First-principles data

## 3R-tungsten disulfide, under biaxial strain of -1.5% in the (0001) plane
r2SCAN+D3(BJ) results
average volume per atom: 18 Å3/atom
measured: unstrained WS2 (R3m): volume 17.74 Å³/atom (diffraction)

## WCS (C2/m), at 10 GPa
r2SCAN meta-GGA results
average volume per atom: 11 Å3/atom

## trigonal InGaS2 (P3m1, trigonal)
PBE+D3(BJ) results
average volume per atom: 24 Å3/atom

## tetragonal TiNbAl2 (P4/mmm, tetragonal)
DFT (PBE) results
average volume per atom: 17 Å3/atom

## monoclinic ScAl3N4 (Cm, monoclinic), under biaxial strain of +2% in the (100) plane
PET-OMat-S (machine-learned potential) results
average volume per atom: 12 Å3/atom

## hexagonal BaAgAs (P63/mmc, hexagonal), -0.75% [0001] uniaxial strain
TPSS results
average volume per atom: 28 Å3/atom
measured: unstrained BaAgAs (P63/mmc): volume 27.32 Å³/atom (diffraction)

## cubic Ti4Co7Ge6 (Im-3m, cubic)
DFT (PBEsol) results
average volume per atom: 13 Å3/atom

## trigonal Nb4CAs3 (P3m1, trigonal)
r2SCAN meta-GGA results
average volume per atom: 16 Å3/atom

## tetragonal FeCo2Ni (I4/mmm, tetragonal)
SevenNet-l3i5 (machine-learned potential) results
average volume per atom: 11 Å3/atom

## HfC (P63/mmc)
revPBE results
average volume per atom: 14 Å3/atom

## monoclinic Al2Ga2P2AsSb (Cm, monoclinic), under biaxial strain of -0.5% in the (100) plane
DFT (PBEsol) results
average volume per atom: 23 Å3/atom

## tetragonal WMoO6 (P4/nmm, tetragonal), under biaxial strain of -0.5% in the (001) plane
r2SCAN meta-GGA results
average volume per atom: 14 Å3/atom

## tetragonal strontium zirconate (I4/mcm, tetragonal)
rigid-ion Morse (force field) results
average volume per atom: 14 Å3/atom
measured: SrZrO3 (Pnma): volume 13.79 Å³/atom (diffraction)

## rhombohedral In3AlP2Bi2 (R3m, rhombohedral)
DFT (PBEsol) results
average volume per atom: 30 Å3/atom

## tetragonal Sr2TiRuO6 (I4/m, tetragonal)
DFT (PBEsol) results
average volume per atom: 12 Å3/atom

## Pb2NbRuO6 (P4/mmm)
SevenNet-l3i5 (machine-learned potential) results
average volume per atom: 13 Å3/atom

## hexagonal WMoS4 (P-6m2, hexagonal), under biaxial strain of +1% in the (0001) plane
PET-OMat-S+D3(BJ) (machine-learned potential) results
average volume per atom: 18 Å3/atom

## alpha-germanium
DFT (PBE) results
average volume per atom: 24 Å3/atom
measured: volume 22.64 Å³/atom (298 K, diffraction)

## orthorhombic WAl2 (Cmmm, orthorhombic)
PET-OMAD-S (machine-learned potential) results
average volume per atom: 15 Å3/atom

## Pt3Ni5Ge3Si5 (Pm)
DFT (PBEsol) results
average volume per atom: 14 Å3/atom

## orthorhombic NbMo2ReS8 (Imm2, orthorhombic)
PBE+D3(BJ) results
average volume per atom: 17 Å3/atom

## trigonal PtAsF (P3m1, trigonal), under 2 GPa
rev-vdW-DF2 results
average volume per atom: 16 Å3/atom

## tetragonal Pb2CuTeO6 (I4/m, tetragonal)
DFT (PBEsol) results
average volume per atom: 13 Å3/atom

## monoclinic Zr2TiSnS8 (C2/m, monoclinic), under biaxial strain of +0.8% in the (100) plane
DFT-LDA results
average volume per atom: 21 Å3/atom

## orthorhombic KLaRu2O6 (Amm2, orthorhombic), under biaxial strain of +3.6% in the (001) plane
DFT (PBE) results
average volume per atom: 13 Å3/atom

## trigonal GeSi2 (P-3m1, trigonal)
MACE-MPA-0 (machine-learned potential) results
average volume per atom: 21 Å3/atom

## orthorhombic Ti2S3O (Amm2, orthorhombic), +1.6% [010] uniaxial strain
DFT-LDA results
average volume per atom: 16 Å3/atom

## tetragonal NbZrCN (P4/mmm, tetragonal), -1.5% [100] uniaxial strain
DFT (PBEsol) results
average volume per atom: 11 Å3/atom

## LiZnP (F-43m)
DFT (PBE) results
average volume per atom: 16 Å3/atom
measured: volume 16.08 Å³/atom (diffraction)

## Au5Sb (R32)
DFT (PBEsol) results
average volume per atom: 18 Å3/atom

## rhombohedral CaCdF4 (R-3m, rhombohedral), under biaxial strain of +2.25% in the (10-10) plane
DFT (PBE) results
average volume per atom: 14 Å3/atom

## rhombohedral Al4C2Ge (R3m, rhombohedral), under 3 GPa
r2SCAN meta-GGA results
average volume per atom: 14 Å3/atom